Computed values

Ca3 Mg1 N2 Sb2 Zn2 (Pm) by r2SCAN+D4 (remark: doubtful: it includes the strain energy of another functional's geometry) => energy of formation -0.78 eV per atom
Mo3 Ta1 V2 (I4/mmm) by PET-MAD-S 1.6 (machine-learned potential) => elastic constant C44 51.21 GPa, Poisson's ratio (Hill average) 0.336, longitudinal speed of sound in a polycrystal 5.006 km/s, transverse speed of sound in a polycrystal 2.486 km/s, elastic Debye temperature 334.1 K
PdNiSi2 (P4mm) by MN12-L => density of states within about 0.2 eV of the Fermi level 0.249 states/eV per atom, mean Fermi velocity 6.373 10⁵ m/s
Lu1 Ni6 Se8 (Fm-3m) by PBEsol+DMFT => largest lasting moment of a d shell in the paramagnet 0.252 μB, largest instantaneous moment of a d shell 1.007 μB, mass enhancement of the quasiparticles 1.305
Ni5 Ti1 (C2/m) by r2SCAN meta-GGA => volume 11.1 Å³ per atom
As1 Ca1 P1 Rb2 Sr1 (Pm), uniaxial strain ∥ [100]: +3% by HSE06 hybrid DFT => lattice constant a 8.127 Å, lattice constant b 5.216 Å, lattice constant c 10.43 Å, density 3.039 g/cm³, mean distance to the nearest neighbour 3.166 Å, shortest distance from As to its first shell of neighbours 3.053 Å
La3 Lu1 Mg4 (P4/mmm), (001) biaxial strain, ε = +2.25% by HSE06 hybrid DFT => density of states within about 0.2 eV of the Fermi level 0.974 states/eV per atom, energy relative to the unstrained cell 3.705 meV/atom, mean in-plane stress, positive in tension 0.684 GPa
C28H26Sn2 (P-1) by HSE06+D3 => theoretical band gap 1.55 eV
IrCr2AsO8 (Cmmm) by GGA-PBEsol => energy of formation -1.55 eV per atom
Au1 O7 S2 Ta1 (Cmcm) by HSE06+D3(BJ) => theoretical smallest direct gap 2.932 eV, median energy of the optical transitions 9.079 eV
Zr3Se2Te4 (P-3m1) by HSE06+D3(BJ) => density of states within about 0.2 eV of the Fermi level 0.210 states/eV per atom
2H-ScCuO2 (P63/mmc), +0.75% uniaxial strain along [0001] by HLE17 (remark: doubtful) => mean electron mass 0.74 electron masses
Mo2 S1 Se3 (P3m1), (0001) biaxial strain, ε = -1.5% by r2SCAN+D3(BJ) => strain normal to the (0001) plane 0.678 %
Ga1 In1 P2 (Pmm2) by OFR2 => theoretical band gap 0.00 eV [measured: Ga1 In1 P2 (phase not stated): band gap 1.86 eV (lattice-matched to GaAs; varies with ordering)]
As1 Ga2 In2 P3 (Pm), +1.5% (001) biaxial strain, out-of-plane dimension fixed by optB88-vdW => energy relative to the unstrained cell 4.882 meV/atom, mean in-plane stress, positive in tension 1.998 GPa
Ni4 Pd3 Pt1 (I4/mmm), (001) biaxial strain, ε = -3% by SevenNet-l3i5 (machine-learned potential) => energy relative to the unstrained cell 14.57 meV/atom, mean in-plane stress, positive in tension -6.193 GPa
In1 S3 Sb1 (Cmc21), at the lattice parameters of InSbSe3 by HSE06+D3 => theoretical smallest direct gap 1.778 eV
SrLaF5 (P4/mmm) by evGW0@r2SCAN => theoretical band gap 9.23 eV
Al5 Co1 Mn4 (P4/mmm), +1% (001) biaxial strain, out-of-plane dimension fixed by r2SCAN meta-GGA => reflectance at 589 nm 48.46 %, refractive index at 589 nm 2.700, extinction coefficient at 589 nm 2.695, refractive index at 193 nm 1.985, extinction coefficient at 193 nm 2.346
defect chalcopyrite mercury gallium selenide, +3% strain along the [001] axis, no transverse cell relaxation by AM05 => theoretical smallest direct gap 0.934 eV [measured: unstrained HgGa2Se4 (thiogallate, I-4): smallest direct gap 1.95 eV (300 K, optical)]
Al2 Co1 Ru2 (I4/mmm) by HSE06 hybrid DFT => volume 13.4 Å³ per atom
Mg2 Mn1 N4 Zr1 (P2/m) by MS-PBEl => theoretical band gap 0.49 eV
NiO (nickel monoxide) (I4/m) by rev-vdW-DF2 => volume 10.6 Å³ per atom [measured: NiO (Fm-3m): volume 9.12 Å³/atom (diffraction)]
Ca1 O5 Pb4 (I4/m) by LAK (remark: doubtful: it includes the strain energy of another functional's geometry) => energy of formation -1.71 eV per atom